Mn₂Na₂AsSb (P4mm, no. 99)
functional: DFT (PBEsol)
remark: not the ground state
E_f: -0.16 eV atom⁻¹

MgCd2ZnS4 (Cm)
functional: PET-OMAD-S+D3(BJ) (machine-learned potential)
lowest optical phonon frequency at Γ (imaginary shown as negative): 44.49 cm⁻¹

rhombohedral Sb(101̄1) surface, 18.0 Å film
functional: PBE+D3(BJ)
surface formation energy: 0.52 J m⁻²

VSn3S8 (P-3m1), sheet, 1 layer
functional: PBE+D3(BJ)
remark: doubtful: the cell's symmetry or starting geometry may have kept it from a lower structure
cleavage energy Ecl: 0.38 J m⁻²

CuAl7 (P2/m), neutral Al vacancy (site 4 of 5), 32-atom cell
functional: DFT (r2SCAN)
D(E) averaged from about 0.4 eV below to about 0.4 eV above EF: 0.361 states/eV per atom

AlCu₂Ag₂(112̄0) surface (R3m, no. 160), 8.4 Å film
functional: EAM (force field)
surface formation energy: 1.24 J m⁻²

PtSSe (P3m1, no. 156)
functional: rev-vdW-DF2
D(E) averaged from about 0.4 eV below to about 0.4 eV above EF: 0.210 states/eV per atom

Co₂BeO₃ (Imm2, no. 44)
functional: DFT (PBE)
unit-cell parameter a: 2.937 Å
cell parameter along the b axis: 9.092 Å
unit-cell edge length c: 4.362 Å

NbZr₂C₂N (P3̄m1, no. 164), Nb-site W (W(Nb)), 1 in 4
functional: DFT (r2SCAN)
D(E) averaged from about 0.4 eV below to about 0.4 eV above EF: 0.249 states/eV per atom

PtPdAuIn (Pmm2), (110) surface, 4.8 Å film
functional: DFT (PBEsol)
calculated Eg: 0.00 eV

ZrHf₄N₅(010) surface (Immm, no. 71), 6.8 Å film
functional: PET-OMat-S (machine-learned potential)
surface formation energy: 1.11 J m⁻²

CdMg₂Cl₆ (P3̄1m, no. 162)
functional: PBEsol+D3(BJ)
atomic volume: 21.8 A^3/atom

FeS (P4/nmm, no. 129), 2D slab, 1 layer
functional: r²SCAN+rVV10
D(E) averaged from about 0.2 eV below to about 0.2 eV above EF: 0.434 states/eV per atom

Rh2O3 (R-3c), (0001) surface, 6.9 Å film
functional: DFT (r2SCAN)
remark: doubtful: it includes the strain energy of another functional's geometry
surface formation energy: 1.60 J m⁻²

In₄GaSb₅ (Imm2, no. 44)
functional: PET-OMAD-S (machine-learned potential)
bulk modulus B: 41 GPa

MoPtNi (Imm2)
functional: PET-OMat-S (machine-learned potential)
atomic volume: 13.9 A^3/atom

Ti₂ZrHfO₈ (P2, no. 3)
functional: PET-OMat-S (machine-learned potential)
excess enthalpy over a mechanical mixture of Pnc2 ZrTiO₄ and Pnc2 HfTiO₄: 0.404 meV per atom

cubic SrF₂(110) surface (Fm3̄m, no. 225), 6.1 Å film
functional: DFT (PBE)
surface formation energy: 0.70 J m⁻²
experiment: SrF2 (fluorite, Fm-3m): surface energy 0.42 J/m² (controlled cleavage)

Al₆Co₅Ru (P4/mmm, no. 123), Co-site Ir (Ir(Co)) (site 1 of 3), 1 in 10
functional: DFT-LDA
D(E) averaged from about 0.4 eV below to about 0.4 eV above EF: 0.426 states/eV per atom

ReW₂(001) surface (Fmmm, no. 69), 19.8 Å film
functional: DFT-LDA
electron work function: 5.22 eV

GaAl2P2As (Imm2)
functional: HSE06@PBE
calculated Eg: 2.11 eV

Ga₂CS(112̄0) surface (R3m, no. 160), 7.0 Å film
functional: DFT (PBE)
mean nearest-neighbour (NN) spacing: 2.075 Å
slab thickness between the outermost nuclei: 5.719 Å
shortest nearest-neighbor distance: 1.939 Å

NiCo₂Ti₃Si₃(110) surface (Amm2, no. 38), 7.0 Å film
functional: DFT (r2SCAN)
calculated Eg: 0.00 eV

LiCl (R3̄m, no. 166), Li-site Pb (Pb(Li)), under +1% of biaxial strain in the (111) plane, 1 in 16
functional: WC
remark: doubtful: it includes the strain energy of another functional's geometry
ΔE_sub: 5.27 eV

IrPtSi2 (P21/m), (010) surface, 7.2 Å film
functional: DFT (r2SCAN)
remark: doubtful: it includes the strain energy of another functional's geometry
surface formation energy: 2.02 J m⁻²

InTe (R3m), sheet, 1 layer
functional: DFT (r2SCAN)
E_vac − E_VBM: 5.72 eV

AlIn₆(100) surface (C2/m, no. 12), 17.5 Å film
functional: DFT-LDA
electron work function: 4.15 eV

HgSO₄ (Pmn2₁, no. 31), 2D slab, 1 layer
functional: r²SCAN+rVV10
E_vac − E_VBM: 7.65 eV

Sc6FeSb2 (P-62m)
functional: DFT (PBEsol)
unit-cell parameter a: 7.564 Å
unit-cell edge length c: 3.837 Å
experiment: a = 7.587, c = 3.937 Å (diffraction)

Sn2GeSe6 (P-31m), sheet, 1 layer
functional: HSE06@PBE
electron affinity: 5.22 eV

W3GeSi5 (Fmm2)
functional: DFT-LDA
D(E) averaged from about 0.2 eV below to about 0.2 eV above EF: 0.109 states/eV per atom

In2TeSe (R3m)
functional: PET-OMAD-S+D3(BJ) (machine-learned potential)
lowest optical phonon frequency at Γ (imaginary shown as negative): 22.46 cm⁻¹